Calculated properties

Crystal  Space group  Case  Method  Result  expt.
Ta2MoGe2Si4  C2  at 3 GPa  mBEEF  density of states within about 0.2 eV of the Fermi energy 0.307 states/eV per atom  -
tetragonal UCu2Si2  P4/nmm, No. 129  -  PBEsol+SOC  density of states within about 0.2 eV of the Fermi energy 1.456 states/eV per atom; largest single-site spin moment (m_max) 1.629 μB; largest orbital moment magnitude on any atom 2.327 μB  UCu2Si2 (I4/mmm): ordered moment = 2 μB (for U, neutron powder diffraction)